| formula | symmetry | system | experiment | functional | theoretical E_gap [eV] |
|---|---|---|---|---|---|
| KTaO3 | Pm-3m | - | band gap 3.6 eV (n-type) | DFT-r2SCAN | 2.58 |
| Al (aluminum) | - | - | band gap 0 eV (a metal, no gap) | HSE12s | 0.00 |
| zinc-blende gallium nitride | - | - | band gap 3.3 eV (zincblende, 0 K, direct) | WC | 1.66 |
| AgGeSeS₂ | C2/m, #12 | under biaxial strain of +1.5% in the (001) plane | - | DFT (LDA) | 0.00 |
| SeS₃ | P1, #1 | - | - | OFR2 | 1.69 |
| LiC₂O₂ | C2/m, #12 | under biaxial strain of +2% in the (010) plane | - | MS2 | 2.83 |
| alpha-hafnium nitride bromide | - | - | - | MN12-SX | 3.41 |
| Al₂PAs | P-4m2, #115 | ε_[001] = -1.2%, uniaxial | - | r2SCANh | 2.05 |
| Y₂ZnSi | Amm2, #38 | - | - | HSE12 | 0.00 |
| Mg₃CdSSeTe₂ | Cm, #8 | at 1 GPa | - | DFT-PBEsol | 1.54 |
| Zr₂S₃Se | C2/m, #12 | - | - | r2SCAN+D3(BJ)-ATM | 0.95 |
| ZrPtGeSi | Pmn2₁, #31 | - | - | WC | 0.00 |
| Hg₂TeSe | P-4m2, #115 | - | - | PBEsol+D3(BJ) | 0.00 |
| ScBi₃Se₄Cl₄ | Cm, #8 | - | - | HSE06+D3(BJ) | 2.24 |
| In₂Ga₂P₃As | R3m, #160 | - | - | LAK | 1.08 |
| InAl3Sb4 | Pmm2 | - | - | DFT-HSE06 | 1.52 |
| RbScTe₂ | R-3m, #166 | ε_[1-100] = -1%, uniaxial | - | DD-RSH-CAM+SOC | 1.62 |
| KCaP | P4/nmm, #129 | - | - | TASK | 3.45 |
| beta-indium monoselenide | P6₃/mmc, #194 | +1% [11-20] uniaxial strain, lateral dimensions fixed | unstrained InSe (P63/mmc): band gap 1.27 eV (300 K, optical absorption) | TASK | 1.46 |
| Cs₂SICl₃Br₂ | Fmm2, #42 | - | - | HLE17 | 1.57 |
| MoP₂ (molybdenum diphosphide) | C2/m, #12 | ε_biax = +3% in the (001) plane, all other strains zero | unstrained MoP2 (orthorhombic Cmc21): band gap 0 eV (metallic, no gap) | DFT-HSE06 | 0.00 |
| Cd3ZnS3Te | P3m1 | +3% biaxial strain in the (0001) plane | - | DFT-HSE06 | 0.79 |
| Ir₃Ga₂Al | P4/mmm, #123 | under biaxial strain of +0.75% in the (001) plane | - | DFT-HSE06 | 0.00 |
| Sr4SbPBr2 | I-4m2 | at 2 GPa | - | DD-PBE0 | 1.79 |
| Ti5ZnAl4 | P4/mmm | - | - | DFT-r2SCAN | 0.00 |
| Na₃Ag₃Sb₂ | R-3m, #166 | - | - | r2SCAN0 | 1.61 |
| ThCdNAs | R-3m, #166 | - | - | DFT-HSE06 | 1.06 |
| MgCd₃O₄ | Cmmm, #65 | - | - | DFT-HSE06 | 1.34 |
| Nb₂MoAl | Ama2, #40 | - | - | DFT-HSE06 | 0.00 |
| SiO₂ (silica) | P6₃22, #182 | - | SiO2 (P3221): optical gap 8.5 eV (the onset of absorption, not the exciton's peak, at 80 K, by optical absorption, on a single crystal) | AM05 | 5.68 |
| PbZn4Se2Te3 | R3m | on the lattice of CdZn4Se2Te3 | - | r2SCAN+SOC | 0.95 |
| Ga3AlPBi2As | Pmm2 | - | - | DFT-HSE06 | 0.00 |